DFT results

At the PBEsol+DMFT level, orthorhombic lanthanum titanium trioxide shows a largest lasting moment of a d shell in the paramagnet of 0.456 μB, a largest instantaneous moment of a d shell of 1.350 μB and a mass enhancement of the quasiparticles of 1.878.

At the HSE06 level, Ni2VSi2 in No. 139 shows a net moment of 0.23 μB/atom.

According to HSE06, MnCuO2 in No. 2 has a largest spin moment on one atom of 3.768 μB. In experiments on it, the ordered moment is 3.05 μB (triclinic, magnetically ordered, powder, for Mn, earlier neutron diffraction).

According to r2SCAN, Sn2Se3 (tin sesquiselenide) in No. 15 (remark: doubtful: the gap is so narrow that the bands may be inverted) has a mean electron mass of 0.32 m_e.

According to MACE-MPA-0 (machine-learned potential), ZnCd3Se3Te in No. 25 has a bulk modulus of 41 GPa.

At the MACE-MPA-0 (machine-learned potential) level, PdEuGe3 in No. 107 shows a volume of 20.8 Å³/atom.

At the LDA level, SnCu2Se2Te in No. 44 shows a density of states within about 0.2 eV of the Fermi level of 0.090 states/eV per atom.

According to AM05, PbTi3O in No. 221 has a density of states within about 0.2 eV of the Fermi level of 1.287 states/eV per atom, a spin polarisation near the Fermi level of -7.18 % and a largest spin moment on one atom of 0.514 μB.

According to PET-OMat-S (machine-learned potential), ZrPdCoSi2 in No. 22 (F222 order) has a bulk modulus of 164 GPa.

According to MACE-MPA-0+D3(BJ) (machine-learned potential), InHg2AuS4 in No. 31 (remark: without LO-TO splitting) has a top optical phonon of 325 cm-1.

At the r2SCAN level, B3AlP4 in No. 38 shows a shear modulus (Hill average) of 107.2 GPa, a Young's modulus (Hill average) of 254.0 GPa, a Poisson's ratio (Hill average) of 0.185, a Vickers hardness (empirical estimate) of 16.18 GPa and a longitudinal speed of sound in a polycrystal of 10.05 km/s.

At the r2SCAN+rVV10 level, PbIn2Cl2Br2 in No. 12 (-2.4% biaxial strain in the (001) plane) shows a lattice constant a of 15.01 Å, a lattice constant b of 4.180 Å, a lattice constant c of 7.954 Å, a density of 4.837 g/cm³, a mean distance to the nearest neighbour of 2.974 Å and a shortest distance from Pb to its first shell of neighbours of 2.888 Å.

At the MS0 level, V6C3N in No. 146 (remark: doubtful: it includes the strain energy of another functional's geometry) shows an energy of formation of -0.62 eV/atom.

According to r2SCAN, KLaSeTe in No. 160 (on the lattice of LaTlSeTe) has a bulk modulus of 32 GPa.

At the r2SCAN level, Pb2SrN2 in No. 164 shows a volume of 21.1 Å³/atom.

At the MACE-MPA-0 (machine-learned potential) level, Mn5In in Cmmm shows a volume of 13.1 Å³/atom.

According to r2SCAN, MgSnZn4O6 in P3 (remark: doubtful: it includes the strain energy of another functional's geometry) has an energy of formation of -1.76 eV/atom.

According to mBJ, AlCoNbLi in No. 216 (-2.4% uniaxial strain along [110]) has a calculated smallest direct gap of 0.640 eV.

At the PBEsol level, GaIn2P2As in No. 44 shows an energy of formation of -0.23 eV/atom.

According to GW (G₀W₀@r2SCAN), ZrGeO4 (zirconium orthogermanate) in No. 125 has a calculated band gap of 5.49 eV.

According to LDA, MnGe (manganese monogermanide) in No. 191 (spins ferromagnetic) has a volume of 14.1 Å³/atom.

According to PBEsol+DMFT, Co2NiAl5 in R-3m (at 3 GPa) has a largest lasting moment of a d shell in the paramagnet of 0.613 μB, a largest instantaneous moment of a d shell of 1.512 μB and a mass enhancement of the quasiparticles of 1.968.

At the HLE17 level, Pt2VTa in No. 123 shows a density of states within about 0.4 eV of the Fermi level of 0.912 states/eV per atom.

According to PET-MAD-S 1.6 (machine-learned potential), Au2Li2SeS in No. 12 (+1% biaxial strain in the (010) plane, other dimensions held) has an energy relative to the unstrained cell of 0.979 meV/atom and a mean in-plane stress, positive in tension of 0.601 GPa.